{"compound": "tetragonal LaRh2B2C", "space_group": "I4/mmm, #139", "system": "with the lattice vectors of LaRh2B2N", "method": "r²SCAN+D3(BJ)-ATM", "average DOS within approximately ±0.2 eV of the Fermi level [states/eV per atom]": 0.333}
{"compound": "orthorhombic Ir2CdGa", "space_group": "Cmmm, #65", "method": "r²SCAN+SOC", "average DOS within approximately ±0.4 eV of the Fermi level [states/eV per atom]": 0.423}
{"compound": "PbTiSe3", "space_group": "P4mm", "method": "HSE06", "calculated minimum direct energy gap [eV]": 0.782}
{"compound": "NbS", "space_group": "P-6m2", "method": "HSE06", "volume per atom [Å³/atom]": 15.3, "experimental value": "volume = 15.55 Å³/atom (diffraction)"}
{"compound": "tetragonal K2FeGeTe4", "space_group": "I-42m, #121", "system": "uniaxial [001] strain of -0.5%", "method": "r2SCAN", "lowest zone-center optical phonon frequency (negative if imaginary) [cm⁻¹]": -310.5}
{"compound": "orthorhombic BaAgIn2Ge", "space_group": "Imm2, #44", "system": "with the lattice vectors of BaMgIn2Ge", "method": "PBEsol", "λ": 0.512, "electron MFP at 300 K [nm]": 6.936}
{"compound": "orthorhombic Ca2PN3", "space_group": "Cmc21, #36", "method": "r2SCAN", "mh* (harmonic average over directions) [mₑ]": 1.691}
{"compound": "A15 Mo3Ge", "space_group": "Pm-3n, #223", "method": "PBEsol", "calculated energy band gap [eV]": 0.00, "experimental value": "band gap = 0 eV (a metal, no gap)"}
{"compound": "monoclinic nickel diphosphide", "system": "under biaxial strain of -1.5% in the (010) plane", "method": "PBEsol+DMFT", "largest local d moment surviving at long times in the paramagnet [Bohr magnetons]": 0.018, "maximum instantaneous local moment of a d shell [Bohr magnetons]": 0.949}
{"compound": "cubic ZrZnCoAl", "space_group": "F-43m, #216", "method": "HSE06", "heat of formation [eV per atom]": -0.25}
{"compound": "cubic RbPN2", "space_group": "Fd-3m, #227", "method": "rVV10", "incompressibility [GPa]": 167}
{"compound": "Pt5Sn", "space_group": "P-62m", "method": "HSE06", "incompressibility [GPa]": 238}
{"compound": "LiScTe2", "space_group": "P-3m1", "method": "PBEsol", "incompressibility [GPa]": 39}
{"compound": "orthorhombic chromium monophosphide", "space_group": "Cmcm, #63", "method": "r2SCAN", "volume per atom [Å³/atom]": 11.6, "experimental value": "CrP (Pnma): volume = 12.47 Å³/atom (diffraction)"}
{"compound": "cubic ScPtRhIn", "space_group": "F-43m, #216", "method": "MACE-MPA-0 (machine-learned potential)", "lowest zone-center optical phonon frequency (negative if imaginary) [cm⁻¹]": 102.7}
{"compound": "monoclinic AuAg4In", "space_group": "Pm, #6", "method": "N12", "volume per atom [Å³/atom]": 17.9}